Simulation summary

* K4NiO4 in C2/m: r2SCAN average volume per atom 17.5 Å³/atom
* Sc-Fe-Ag compound Sc2FeAg in P4/mmm: LDA average volume per atom 16.2 Å³/atom
* Pb4SeS2 in C2/m: SevenNet-l3i5 (machine-learned potential) average volume per atom 29.7 Å³/atom
* ruthenium diselenide in C2/m: rVV10 average volume per atom 21.0 Å³/atom; vs experimental value: RuSe2 (Pa-3): volume 17.41 Å³/atom (diffraction)
* CrPt5 in Cmmm: PET-OMat-S (machine-learned potential) average volume per atom 15.1 Å³/atom
* Rh-Ni compound Rh2Ni in P-3m1: PBEsol average volume per atom 12.6 Å³/atom
* Nb4B2SnAs in P-6m2: PBEsol average volume per atom 15.3 Å³/atom
* Ba3Na3AsSb2 in P-62m: HSE06 average volume per atom 33.9 Å³/atom
* RuAsSe in P2_1: r2SCAN average volume per atom 17.7 Å³/atom
* Ti-Ni-Al compound TiNi4Al5 in P4/mmm: PBEsol average volume per atom 12.5 Å³/atom
* beryllium zinc sulfide (BeZn2S3) in Imm2: PBEsol average volume per atom 17.4 Å³/atom
* lithium hexafluorotitanate in P-31m: HSE06 average volume per atom 10.2 Å³/atom; vs experimental value: Li2TiF6 (P42/mnm): volume 10.64 Å³/atom (diffraction)